How well do first-principles methods describe C18H16S2 (P21/c)?

Volume
- calculated, rVV10: 9.737 Å³/atom
- calculated, HSE06+D3(BJ): 9.856 Å³/atom
- calculated, SevenNet-l3i5+D3(BJ) (machine-learned potential): 9.896 Å³/atom
- calculated, r²SCAN+rVV10: 9.684 Å³/atom
- calculated, r²SCAN+D3(BJ): 9.755 Å³/atom
- lab: 10.58 Å³/atom (300 K, diffraction)